{"compound": "Y₂AuCuSb₄", "space_group": "P4̄m2", "system": "under biaxial strain of +3% in the (001) plane", "method": "PBEsol", "unit cell dimension a [Å]": 4.423, "lattice constant c [Å]": 9.478, "mass per unit volume [g/cm³]": 8.286, "average nearest-neighbor distance [Å]": 2.967, "shortest bond length from Cu to its first coordination sphere [Å]": 2.769, "longest Cu bond length in the first coordination shell [Å]": 3.231}
{"compound": "VWN₂", "space_group": "Imm2", "method": "PBE", "unit cell dimension a [Å]": 2.827, "cell parameter along the b axis [Å]": 5.519, "lattice constant c [Å]": 4.876, "mass per unit volume [g/cm³]": 11.47, "average nearest-neighbor distance [Å]": 2.125}
{"compound": "Si₅C₄Ge", "space_group": "I4̄", "system": "under biaxial strain of -1% in the (001) plane", "method": "PBE", "unit cell dimension a [Å]": 7.199, "lattice constant c [Å]": 4.655, "mass per unit volume [g/cm³]": 3.594, "average nearest-neighbor distance [Å]": 1.951, "shortest bond length from Ge to its first coordination sphere [Å]": 2.263, "longest Ge bond length in the first coordination shell [Å]": 2.263}
{"compound": "Li₂FeF₅", "space_group": "C2/c", "method": "PBE+U", "unit cell dimension a [Å]": 10.20, "cell parameter along the b axis [Å]": 5.138, "lattice constant c [Å]": 7.241, "interaxial angle β in the conventional cell [degrees]": 111.8}
{"compound": "HfSnSe3Te", "space_group": "Cm", "method": "PBE+D3(BJ)", "unit cell dimension a [Å]": 14.18, "cell parameter along the b axis [Å]": 3.741, "lattice constant c [Å]": 6.896, "mass per unit volume [g/cm³]": 6.832, "average nearest-neighbor distance [Å]": 2.720, "interaxial angle β in the conventional cell [degrees]": 118.4}
{"compound": "Ga₃P₂As", "space_group": "P3m1", "method": "PBEsol", "unit cell dimension a [Å]": 3.896, "lattice constant c [Å]": 9.543, "mass per unit volume [g/cm³]": 4.580, "average nearest-neighbor distance [Å]": 2.367, "shortest bond length from Ga to its first coordination sphere [Å]": 2.351, "longest Ga bond length in the first coordination shell [Å]": 2.445}
{"compound": "LiF₂H", "space_group": "R3̄m", "system": "under biaxial strain of -2% in the (0001) plane", "method": "PBE", "unit cell dimension a [Å]": 2.970, "lattice constant c [Å]": 13.33, "mass per unit volume [g/cm³]": 2.248, "average nearest-neighbor distance [Å]": 1.366, "shortest bond length from Li to its first coordination sphere [Å]": 2.023, "longest Li bond length in the first coordination shell [Å]": 2.023, "observed": "unstrained LiF2H (CsCl2I type, R-3m): a = 3.003, c = 13.186 Å; unstrained LiF2H (R-3m): density 2.22 g/cm³"}
{"compound": "4H-carborundum", "space_group": "P6₃mc", "system": "under biaxial strain of +1% in the (112̄0) plane", "method": "PBEsol", "unit cell dimension a [Å]": 3.100, "lattice constant c [Å]": 10.18, "mass per unit volume [g/cm³]": 3.163, "average nearest-neighbor distance [Å]": 1.892, "shortest bond length from Si to its first coordination sphere [Å]": 1.891, "longest Si bond length in the first coordination shell [Å]": 1.912, "observed": "unstrained SiC (4H, P63mc): a = 3.08 Å (may contain about 1 at% Al, X-ray diffraction), density 3.2 g/cm³"}
{"compound": "InGa", "space_group": "C2/m", "method": "PBEsol", "remark": "doubtful: the k-mesh, or the interpolation on it, may be too coarse", "unit cell dimension a [Å]": 5.852, "cell parameter along the b axis [Å]": 3.430, "lattice constant c [Å]": 4.802, "average nearest-neighbor distance [Å]": 2.950, "interaxial angle β in the conventional cell [degrees]": 112.9, "shortest Ga–X distance (X any atom) [Å]": 2.950}
{"compound": "NbMo₃S₇Se", "space_group": "Pm", "system": "under biaxial strain of +3% in the (001) plane", "method": "r2SCAN+D3(BJ)", "unit cell dimension a [Å]": 5.767, "cell parameter along the b axis [Å]": 3.329, "lattice constant c [Å]": 12.13, "mass per unit volume [g/cm³]": 4.878, "average nearest-neighbor distance [Å]": 2.441, "shortest bond length from Mo to its first coordination sphere [Å]": 2.423}
{"compound": "NbRuCoAl", "space_group": "P4mm", "system": "+2% strain applied along the [001] axis", "method": "PBEsol", "unit cell dimension a [Å]": 3.039, "lattice constant c [Å]": 5.926, "mass per unit volume [g/cm³]": 8.494, "average nearest-neighbor distance [Å]": 2.586, "shortest bond length from Ru to its first coordination sphere [Å]": 2.612, "longest Ru bond length in the first coordination shell [Å]": 3.039}
{"compound": "InSbSe₂Te", "space_group": "R3m", "system": "under biaxial strain of -2% in the (0001) plane", "method": "PBE+D3(BJ)", "unit cell dimension a [Å]": 4.039, "lattice constant c [Å]": 28.69, "mass per unit volume [g/cm³]": 6.419, "average nearest-neighbor distance [Å]": 2.835, "shortest bond length from Se to its first coordination sphere [Å]": 2.794, "longest Se bond length in the first coordination shell [Å]": 2.994}
{"compound": "Ge₃Si₃N₈", "space_group": "Cc", "system": "under biaxial strain of +1.2% in the (001) plane", "method": "PBE", "unit cell dimension a [Å]": 8.149, "cell parameter along the b axis [Å]": 14.07, "lattice constant c [Å]": 5.792, "mass per unit volume [g/cm³]": 4.142, "average nearest-neighbor distance [Å]": 1.780, "shortest bond length from N to its first coordination sphere [Å]": 1.745}
{"compound": "Ga₃AlO₆", "space_group": "Cm", "system": "under biaxial strain of -1.6% in the (001) plane", "method": "PBEsol", "unit cell dimension a [Å]": 12.00, "cell parameter along the b axis [Å]": 2.976, "lattice constant c [Å]": 5.827, "mass per unit volume [g/cm³]": 5.450, "average nearest-neighbor distance [Å]": 1.829, "shortest bond length from Ga to its first coordination sphere [Å]": 1.817}
{"compound": "ZnHgSTe", "space_group": "Pmm2", "method": "PBEsol", "unit cell dimension a [Å]": 4.155, "cell parameter along the b axis [Å]": 4.256, "lattice constant c [Å]": 5.981, "mass per unit volume [g/cm³]": 6.684, "average nearest-neighbor distance [Å]": 2.490, "shortest bond length from S to its first coordination sphere [Å]": 2.390}
{"compound": "Na₅PH₂", "space_group": "P4/mmm", "method": "PBE+D3(BJ)", "unit cell dimension a [Å]": 4.587, "lattice constant c [Å]": 7.871, "mass per unit volume [g/cm³]": 1.484, "average nearest-neighbor distance [Å]": 2.415}
{"compound": "molybdenum(IV) telluride (MoTe₂)", "system": "sheet", "method": "PBE", "unit cell dimension a [Å]": 3.553, "average nearest-neighbor distance [Å]": 2.735, "out-of-plane distance between the outermost atoms [Å]": 3.619}
{"compound": "K2NaGdCl6", "space_group": "Fm-3m", "method": "PBE+U", "unit cell dimension a [Å]": 10.79}
{"compound": "Ge₄SSeTe₂", "space_group": "C2/m", "method": "LDA", "unit cell dimension a [Å]": 13.13, "cell parameter along the b axis [Å]": 3.986, "lattice constant c [Å]": 6.904, "mass per unit volume [g/cm³]": 6.132, "average nearest-neighbor distance [Å]": 2.755, "interaxial angle β in the conventional cell [degrees]": 100.1}
{"compound": "In₂Ga₂Sb₃P", "space_group": "R3m", "system": "under biaxial strain of +1% in the (0001) plane", "method": "PBE", "unit cell dimension a [Å]": 4.474, "lattice constant c [Å]": 43.41, "mass per unit volume [g/cm³]": 5.066, "average nearest-neighbor distance [Å]": 2.673, "shortest bond length from P to its first coordination sphere [Å]": 2.577, "longest P bond length in the first coordination shell [Å]": 2.654}
{"compound": "BaTi₃O₆", "space_group": "R32", "method": "PBEsol", "unit cell dimension a [Å]": 5.430, "lattice constant c [Å]": 13.70, "mass per unit volume [g/cm³]": 5.366, "average nearest-neighbor distance [Å]": 2.006}
{"compound": "Fe₃AsO₇", "space_group": "R3m", "system": "spin-polarized, FM", "method": "PBE", "unit cell dimension a [Å]": 8.263, "lattice constant c [Å]": 7.133, "mass per unit volume [g/cm³]": 4.186, "average nearest-neighbor distance [Å]": 1.830}
{"compound": "Cr₂Rh₂O₇", "space_group": "Fd3̄m", "method": "PBE+U", "unit cell dimension a [Å]": 9.601}
{"compound": "Ga₆P₄SbAs", "space_group": "Pm", "system": "under biaxial strain of -1.2% in the (001) plane", "method": "PBEsol", "unit cell dimension a [Å]": 6.759, "cell parameter along the b axis [Å]": 3.901, "lattice constant c [Å]": 9.722, "mass per unit volume [g/cm³]": 4.787, "average nearest-neighbor distance [Å]": 2.367, "shortest bond length from Sb to its first coordination sphere [Å]": 2.530}
{"compound": "tetragonal anhydrous beryllium sulfate", "method": "PBE", "unit cell dimension a [Å]": 4.603, "lattice constant c [Å]": 6.971, "mass per unit volume [g/cm³]": 2.362, "average nearest-neighbor distance [Å]": 1.507, "shortest bond length from S to its first coordination sphere [Å]": 1.482, "longest S bond length in the first coordination shell [Å]": 1.482, "observed": "a = 4.493, c = 6.894 Å (tetragonal), density 2.54 g/cm³ (298 K, X-ray density, ambient temperature, crystallographic)"}
{"compound": "β-copper tetraiodomercurate", "method": "r2SCAN", "unit cell dimension a [Å]": 6.086, "lattice constant c [Å]": 12.62, "mass per unit volume [g/cm³]": 5.936, "average nearest-neighbor distance [Å]": 2.647, "observed": "a = 6.07, c = 12.15 Å (powder), density 6.116 g/cm³ (tetragonal (red))"}
{"compound": "ZrWO₅", "space_group": "I4mm", "system": "at a pressure of 3 GPa", "method": "PBEsol", "unit cell dimension a [Å]": 5.283, "lattice constant c [Å]": 9.549, "mass per unit volume [g/cm³]": 4.424, "average nearest-neighbor distance [Å]": 1.859, "shortest bond length from Zr to its first coordination sphere [Å]": 1.986, "longest Zr bond length in the first coordination shell [Å]": 2.008}
{"compound": "FeHg₂F₆", "space_group": "P3̄m1", "method": "PBE+U", "unit cell dimension a [Å]": 9.992, "lattice constant c [Å]": 5.192}
{"compound": "Pb₂CaFeO₄", "space_group": "Pmmm", "method": "PBEsol", "unit cell dimension a [Å]": 3.499, "cell parameter along the b axis [Å]": 4.277, "lattice constant c [Å]": 8.174, "mass per unit volume [g/cm³]": 7.796, "average nearest-neighbor distance [Å]": 2.123}
{"compound": "RuCoNiSi₆", "space_group": "P3m1", "system": "at a pressure of 10 GPa", "method": "PBE", "unit cell dimension a [Å]": 3.789, "lattice constant c [Å]": 9.482, "mass per unit volume [g/cm³]": 5.455, "average nearest-neighbor distance [Å]": 2.298, "shortest bond length from Si to its first coordination sphere [Å]": 2.246, "longest Si bond length in the first coordination shell [Å]": 2.904}
{"compound": "SrHfRu₆Si₄", "space_group": "P6/mmm", "method": "PBEsol", "unit cell dimension a [Å]": 5.474, "lattice constant c [Å]": 7.268, "mass per unit volume [g/cm³]": 8.672, "average nearest-neighbor distance [Å]": 2.517}
{"compound": "HfZrS₂Se₂", "space_group": "Pm", "method": "PBE+D3(BJ)", "unit cell dimension a [Å]": 5.903, "cell parameter along the b axis [Å]": 3.677, "lattice constant c [Å]": 6.354, "mass per unit volume [g/cm³]": 5.921, "average nearest-neighbor distance [Å]": 2.581, "interaxial angle β in the conventional cell [degrees]": 90.05}